{"compound": "Pb3SnSe3Te", "space_group": "#160", "system": "(0001)-plane biaxial strain: -1%", "method": "r2SCAN meta-GGA", "cell volume per atom [A^3/atom]": 30}
{"compound": "indium(III) oxide", "space_group": "#148", "method": "DFT-LDA", "cell volume per atom [A^3/atom]": 13, "measured": "In2O3 (R-3c): volume 12.61 Å³/atom (diffraction)"}
{"compound": "Y3ScGe4", "space_group": "#8", "method": "SevenNet-0 (machine-learned potential)", "cell volume per atom [A^3/atom]": 22}
{"compound": "Ti3TaIn2", "space_group": "#123", "system": "under 7.5 GPa", "method": "LAK", "cell volume per atom [A^3/atom]": 18}